First-principles data

Formula & Space group & Functional & Mean atomic volume [Å³/atom] & measured \\
\hline
Y4Ir7Ga6 & No. 229 & PBE & 17.6 & - \\
Ruddlesden–Popper K2NiF4 & - & r2SCAN+U & 15.0 & volume 15.06 Å³/atom (diffraction) \\
Nb2SiTe4 & Pbam & PBE & 31.5 & - \\
BiHfTaO6 & Pna21 & PBEsol & 13.0 & - \\
BaCo4InO7 & No. 216 & r2SCAN+U & 13.2 & - \\
BaMoO3Cl2 & No. 1 & r2SCAN+rVV10 & 20.1 & - \\
CsRbPt & No. 216 & r2SCAN & 42.5 & - \\
RbNaBe2O3 & Pna21 & r2SCAN+rVV10 & 13.4 & - \\
KMgBi & No. 129 & PBE & 34.5 & - \\
stillwellite-type PbBPO5 & - & HSE06 & 12.0 & volume 11.55 Å³/atom (diffraction) \\
Al2CrV2O11 & P1 & r2SCAN & 14.0 & - \\
NaLu2CuS4 & No. 12 & r2SCAN & 20.9 & - \\
NaBeN & Pnma & r2SCAN & 11.4 & - \\
Co2Ga2Ge & No. 116 & r2SCAN & 13.5 & - \\
CaMn3GeO8 & No. 8 & r2SCAN & 11.0 & - \\
FeTiO3 & R3c & r2SCAN+rVV10 & 10.2 & FeTiO3 (R-3): volume 10.53 Å³/atom (diffraction) \\